At the r2SCAN+rVV10 level, Pb2O3 (lead sesquioxide) (P21/c) shows a volume of 15.3 Å³/atom. In the lab, Pb2O3 (P21/c) shows a volume of 15.28 Å³/atom (diffraction).

According to r2SCAN+rVV10, ZrPrCl7 (P21/c) has a formation energy of -2.39 eV/atom.

At the DFT (r2SCAN) level, the (010) surface of BaSr7Ti4Tc4O24 (Pmmm) (remark: may be polar) shows a surface energy of 1.74 J/m2.

According to DFT (r2SCAN), SnCr6Ti6Ge5 (P-6) has a net magnetic moment of 0.59 μB/atom.